DFT results

We ran DFT (PBEsol) on TaRh3 (P63/mmc) and found that its electronic density of states near the Fermi level (within about 0.2 eV) is 0.646 states/eV per atom.
We ran DFT-LDA on Ni3In (No. 221) (+2.4% strain along the [001] axis, no transverse cell relaxation) and found that its electronic density of states near the Fermi level (within about 0.2 eV) is 1.185 states/eV per atom, its Fermi velocity averaged over the Fermi surface is 2.090 10⁵ m/s, its DOS spin polarization near E_F is -42.01 % and its largest local spin magnetic moment μ_spin is 0.231 Bohr magnetons.
We ran DFT (PBEsol) on CaLaCu2As2 (No. 164) and found that its cell volume per atom is 20.1 A^3/atom.
When NaRhSSe (No. 160) is calculated with DD-r2SCANH, the calculated min. direct gap is 1.562 eV.
When TiPb2O6 (No. 162) is calculated with TM, the electron effective mass m* is 0.24 m_0.
We ran HSE06 hybrid DFT on V2NAs (P63/mmc) and found that its cell volume per atom is 11.4 A^3/atom.
We ran HSE06 hybrid DFT on Ir2CuGa (No. 225) and found that its cell volume per atom is 13.3 A^3/atom.
When Y2AlN3 (No. 71) is calculated with r2SCAN meta-GGA, the cell volume per atom is 12.7 A^3/atom.
When Sc2Rh3Ge (R-3m) is calculated with r2SCAN meta-GGA, the electronic density of states near the Fermi level (within about 0.2 eV) is 0.601 states/eV per atom, the Drude ħω_p (rms average over x, y and z) is 4.321 eV, the Drude plasma frequency for light polarized in the basal plane is 3.149 eV, the intraband plasma frequency ω_p (E ∥ c) is 6.015 eV, the ρ_0λ averaged over transport directions is 11.69 10⁻¹⁶ Ω m² and the bulk resistivity × MFP, basal plane is 20.14 10⁻¹⁶ Ω m².
We ran r2SCAN meta-GGA on Mn4Pd3Ni (P4/mmm) (remark: without LO-TO splitting) and found that its highest phonon wavenumber at q = 0 (without LO–TO splitting) is 250 cm⁻¹.
We ran r2SCAN meta-GGA on Sr2SnO3Se (No. 40) and found that its ΔH_f is -2.23 eV per atom.
Experimentally, unstrained Ca2Ta2O7 (Fd-3m) has a volume of 12.67 Å³/atom (diffraction). When pyrochlore Ca2Ta2O7 (-3% uniaxial deformation along [111]) is calculated with HSE06 hybrid DFT, the cell volume per atom is 12.7 A^3/atom.